First-principles data

1. ScLuSb (I4/mmm): DFT-r2SCAN (remark: without LO-TO splitting) ω$_{max}$(Γ) 249 cm-1
2. ordered BeZnS$_{0.5}$Te$_{1.5}$ (R3m): r²SCAN+D4 m$_h$* (harmonic average over directions) 0.327 m0
3. AlSiSb (P3m1), -3% biaxial strain in the (11-20) plane: DFT-r2SCAN E(ε) − E(0) 21.14 meV atom⁻¹, average in-plane normal stress (+ tensile, − compressive) -4.342 GPa
4. GaAlN2 (P63mc): r²SCAN+D3(BJ) unit cell dimension a 3.084 Å, unit-cell edge length c 10.10 Å, D$_{calc}$ 4.981 g/cc, mean nearest-neighbour distance 1.893 Å
5. CoZnRbH$_6$ (P312): HSEsol CBM effective mass 1.90 m0
6. CoFe8Pt3 (P2/m): DFT-PBEsol unit cell dimension a 5.156 Å, b lattice parameter 3.683 Å, unit-cell edge length c 8.163 Å, D$_{calc}$ 12.27 g/cc, mean nearest-neighbour distance 2.548 Å, angle β between the conventional lattice vectors a and c 107.7 degrees
7. GeNbF$_6$ (Fm-3m): DFT-PBEsol calculated band-gap energy 0.00 eV
8. C$_2$H$_{12}$B$_2$N$_2$ (P2$_1$/c), at 2 GPa: HSE06+D3 volume 6.5 Å³ per atom; vs measured: C2H12B2N2 (P21/c) at ambient pressure: volume 7.55 Å³/atom (100 K, diffraction)